compound & symmetry & system & method & remark & result & experiment \\
\hline
CuMnO2 & P-1 & at 2.5 GPa & DFT-PBEsol & - & mean atomic volume 10.9 Å^3/atom & CuMnO2 (C2/m) at ambient pressure: volume 11.38 Å³/atom (diffraction) \\
tetragonal Sc$_2$GaAlN$_4$ & P4/mmm & - & DFT-PBEsol & - & lattice constant a 3.060 Å; c-axis lattice parameter 8.717 Å; theoretical density 4.935 g cm⁻³; mean nearest-neighbor separation 2.137 Å & - \\
CdI2-type HfSe$_2$ & - & - & SevenNet-0+D3(BJ) (machine-learned potential) & without LO-TO splitting & maximum zone-center phonon frequency (no LO-TO splitting) 204 cm-1 & - \\
hexagonal Hg$_3$Ga & P6$_3$/mmc & - & DFT (LDA) & - & calculated VBM–CBM gap 0.00 eV & - \\
hexagonal Ca$_3$SiTe & P-6m2 & - & DFT-PBEsol & without LO-TO splitting & maximum zone-center phonon frequency (no LO-TO splitting) 328 cm-1 & - \\
D022 TiAl$_3$ & - & - & DFT-PBE & - & mean atomic volume 15.9 Å^3/atom & - \\
CaPd2As2 & I4/mmm & on the lattice of BaPd2As2 & RPBE & - & calculated VBM–CBM gap 0.00 eV & unstrained CaPd2As2 (ThCr2Si2 type, collapsed tetragonal, I4/mmm): band gap 0 eV (a metal, no gap) \\
La12Ni6Pb & Im-3 & - & DFT-PBE & - & mean atomic volume 28.4 Å^3/atom & - \\
orthorhombic Na$_2$SiO$_3$ & Cmc2$_1$ & biaxial ε$_∥$ = +2.4%, (010) plane & PET-MAD-S 1.6 (machine-learned potential) & - & strain energy per atom 5.243 meV per atom; mean biaxial stress (tension positive) 2.668 GPa & - \\
Li4CaN2 & I41/amd & +1.2% biaxial strain in the (001) plane & DFT-PBEsol & - & lattice constant a 3.783 Å; c-axis lattice parameter 25.17 Å; theoretical density 1.767 g cm⁻³; mean nearest-neighbor separation 2.026 Å; minimum first-shell coordination distance d$_{min}$ of Li 1.892 Å; d$_{max}$ from Li to its first coordination shell 2.166 Å & - \\
Mg2CdZn3O6 & P3m1 & +2% biaxial strain in the (0001) plane & HSE06@PBE & - & calculated VBM–CBM gap 1.95 eV & - \\
rhombohedral In$_2$PCl & R-3m & - & DFT-r2SCAN & - & average DOS within approximately ±0.2 eV of the Fermi level 0.351 states/eV per atom & - \\
rhombohedral Hf$_2$Nb$_2$CN$_3$ & R-3m & - & DFT-PBEsol & - & average DOS within approximately ±0.2 eV of the Fermi level 0.341 states/eV per atom & - \\
HfV3O8 & P-4m2 & - & DFT-PBE & - & minimum optical phonon frequency ω$_{min}$ at the Γ point (imaginary modes negative) -130.9 cm-1 & - \\
cubic K$_3$W$_4$O$_{12}$ & Im-3m & - & PET-OMAD-S (machine-learned potential) & - & arithmetic mean of the Voigt and Reuss shear moduli 127.2 GPa; E$_{Hill}$ 319.4 GPa; elastic tensor component C$_{11}$ 491.3 GPa; elastic tensor component C$_{12}$ 80.36 GPa; elastic tensor component C$_{44}$ 91.36 GPa; Poisson's ratio from the Hill-averaged bulk and shear moduli 0.255 & - \\
PTeAsSe2 & - & sheet, +3% uniaxial strain in its plane, at right angles to a shortest lattice vector & DFT-PBE & doubtful & E$_{vac}$ − E$_F$ 4.64 eV & - \\
rhombohedral Pt$_3$Zn$_3$Sn$_2$ & R3m & - & RPBE & - & average DOS within approximately ±0.2 eV of the Fermi level 0.331 states/eV per atom & - \\
tetragonal MnFeSn$_4$ & I422 & - & DFT-PBEsol & - & average DOS within approximately ±0.2 eV of the Fermi level 0.644 states/eV per atom; spin polarization P close to the Fermi level -19.62 %; max. atomic spin moment m$_s$ 2.460 μ_B & - \\
rhombohedral Fe$_2$Co$_4$InSb & R-3m & - & DFT-PBE & - & lattice constant a 4.242 Å; c-axis lattice parameter 20.76 Å; theoretical density 8.991 g cm⁻³; mean nearest-neighbor separation 2.569 Å; minimum first-shell coordination distance d$_{min}$ of Fe 2.563 Å; d$_{max}$ from Fe to its first coordination shell 3.038 Å & - \\
orthorhombic Cu$_6$AlGe & Pmm2 & biaxial ε$_∥$ = +2%, (100) plane & PBE+D3 & - & calculated VBM–CBM gap 0.00 eV & - \\
rock-salt TmP & - & - & DFT-PBE & not the ground state & average DOS within approximately ±0.2 eV of the Fermi level 5.872 states/eV per atom; average electron speed at the Fermi level 0.649 10⁵ m/s; spin polarization P close to the Fermi level -91.82 %; max. atomic spin moment m$_s$ 1.552 μ_B & - \\
dhcp Pd & P63/mmc & +3% biaxial strain in the (0001) plane & DFT-PBE & - & lattice constant a 2.862 Å; c-axis lattice parameter 8.905 Å; theoretical density 11.19 g cm⁻³; mean nearest-neighbor separation 2.772 Å; minimum first-shell coordination distance d$_{min}$ of Pd 2.772 Å; d$_{max}$ from Pd to its first coordination shell 2.862 Å & unstrained Pd (face-centered cubic, Fm-3m): density 12.023 g/cm³ (293 K) \\
YLuAl2O6 & P-3m1 & +3.6% uniaxial strain along [0001] & DFT-r2SCAN & - & mean atomic volume 11.6 Å^3/atom & - \\
Sb2O3 & P-3m1 & - & PBE0 & - & calculated minimum direct band gap 2.053 eV & Sb2O3 (orthorhombic, Pccn): optical gap 3.3 eV \\